We ran LDA on SbGaN2 (P3m1, #156) (remark: without LO-TO splitting) and found that its highest zone-center phonon is 654 cm⁻¹.

When ordered Sn0.4Si0.6C (R3m, #160) is calculated with PBEsol, the volume is 13 Å³ per atom.

We ran PBEsol on wurtzite magnesium monoxide (under biaxial strain of +1% in the (11-20) plane) and found that its volume is 12 Å³ per atom. Experiment gives unstrained MgO (Fm-3m) a volume of 9.34 Å³/atom (diffraction).

We ran PBE on Cs2FeCdSi6N6 (Fm-3m, #225) and found that its density is 2.519 g/cm³, its mean distance to the nearest neighbour is 2.011 Å, its lattice constant a is 12.19 Å and its mean distance from the Si site to its first shell of neighbours is 1.577 Å.

When hexagonal boron nitride (uniaxially strained by -2.4% along [0001]) is calculated with rev-vdW-DF2, the volume is 9 Å³ per atom. Experiment gives unstrained BN (P63/mmc) a volume of 9.04 Å³/atom (diffraction).

We ran PBEsol on HfGe2SiO8 (P2/m, #10) and found that its formation energy is -2.4 eV per atom.

We ran PBE on dhcp aluminium (P63/mmc, #194) (remark: without LO-TO splitting) and found that its highest zone-center phonon is 307 cm⁻¹.

When HfGeO4 (P2/c) is calculated with MACE-MPA-0 (machine-learned potential), the volume is 10 Å³ per atom. In experiments on HfGeO4 (I41/a), the volume is 10.34 Å³/atom (diffraction).

When NaCl-type tungsten mononitride is calculated with rSCAN, the volume is 10 Å³ per atom. As measured, WN (P-6m2) has a volume of 10.23 Å³/atom (diffraction).

We ran PBEsol on Ni2AuAlSb2 (R3m, #160) (under biaxial strain of -2.4% in the (0001) plane) and found that its strain normal to the (0001) plane is 3.103 %.

We ran GFN1-xTB (tight binding) on ordered AlP0.5As0.5 (R3m, #160) (uniaxially strained by -1.5% along [11-20]) and found that its volume is 21 Å³ per atom.

When V3S2 (R32, #155) is calculated with PET-OMat-S (machine-learned potential), the elastic constant C44 is 65.99 GPa, the Poisson's ratio (Hill average) is 0.340, the longitudinal speed of sound in a polycrystal is 6.341 km/s, the transverse speed of sound in a polycrystal is 3.122 km/s and the elastic Debye temperature is 429.2 K.

We ran WC on Zn4VN4 (P-43m, #215) and found that its density of states within about 0.2 eV of the Fermi level is 0.389 states/eV per atom, its spin polarisation near the Fermi level is 61.72 % and its largest spin moment on one atom is 0.756 μB.

We ran rigid-ion Morse (force field) on TiO2-II (Pbcn) (-1% uniaxial strain along [001]) and found that its volume is 10 Å³ per atom. Experiment gives unstrained TiO2 (P42/mnm) a volume of 10.41 Å³/atom (diffraction).

We ran PW91 on LaLuY2O6 (P3m1, #156) (biaxially strained by -2.25% in the (0001) plane, cell otherwise fixed) (remark: doubtful: it includes the strain energy of another functional's geometry) and found that its energy relative to the unstrained cell is 25.23 meV/atom.

We ran HSE06@PBE on cubic BaCl2 (Fm-3m) and found that its calculated smallest direct gap is 6.897 eV.